Computed values

CaLa4ZnSe8 (I-4) | PET-OMat-S (machine-learned potential) | lowest ω_opt(Γ) (< 0 if imaginary) -26.42 cm^-1
orthorhombic AlGaY₂N₄ (Cmmm) | DFT-LDA | atomic volume 12.1 A^3/atom
monoclinic AlCrB₃ (Cm) | PW91 (remark: doubtful) | D(E) averaged from about 0.2 eV below to about 0.2 eV above EF 0.165 states/eV per atom
2H-NbLiS₂, [112̄0] axis strained uniaxially by -1.2% | CHGNet 0.3.0 (machine-learned potential) | atomic volume 15.8 A^3/atom; vs observed: unstrained NbLiS2 (P63/mmc): volume 15.49 Å³/atom (diffraction)
trigonal SiGe (P3m1) | GGA-PBEsol | lattice constant a 3.921 Å | lattice parameter c 9.603 Å | volumetric mass density 3.924 g/cm³ | average nearest-neighbour interatomic distance 2.385 Å
rhombohedral LiAu (lithium auride) (R3̄m) | SCAN (remark: doubtful: it includes the strain energy of another functional's geometry) | formation enthalpy -0.48 eV/atom
monoclinic GeSi₇ (Pm), +4.5% [010]/[100] shear strain | GFN1-xTB (tight binding) | strain energy 4.687 meV/atom | τ_shear 1.490 GPa
CsCl-type CoAl | EAM (force field) | atomic volume 13.1 A^3/atom
monoclinic Bi₂Sn₆AuCu (C2) | MACE-MPA-0 (machine-learned potential) | lowest ω_opt(Γ) (< 0 if imaginary) 25.05 cm^-1
tetragonal CrZrN₂ (P4/mmm) | MACE-MPA-0 (machine-learned potential) | atomic volume 10.7 A^3/atom
Li2TaNbO6 (R3), +1.6% uniaxial strain along [0001], other dimensions held | GGA-PBE (remark: doubtful) | effective mass of electrons 1.43 m0
cubic SnInLi₂ (Fm3̄m) | AM05 | D(E) averaged from about 0.2 eV below to about 0.2 eV above EF 0.295 states/eV per atom
tetragonal Zn₂Ni₅Fe₃ (P4/mmm) | GGA-PBE | lattice constant a 2.580 Å | lattice parameter c 17.47 Å | volumetric mass density 8.452 g/cm³ | average nearest-neighbour interatomic distance 2.512 Å | minimum first-shell distance around Fe 2.496 Å | maximum distance from Fe to its first-shell neighbors 2.580 Å
cubic TaO (tantalum(II) oxide) (Pm3̄m) | MACE-MPA-0 (machine-learned potential) | speed of sound (longitudinal, polycrystalline) 5.263 km s⁻¹ | vt (polycrystal) 2.706 km s⁻¹ | Debye characteristic temperature from elastic data 385.8 K
hexagonal boron nitride, (0001) plane strained biaxially by -3% | DFT-LDA | atomic volume 8.2 A^3/atom; vs observed: unstrained BN (P63/mmc): volume 9.04 Å³/atom (diffraction)
orthorhombic Ni₅RuFeMn (Pmm2) | BLYP | net magnetic moment μ 0.90 μB/atom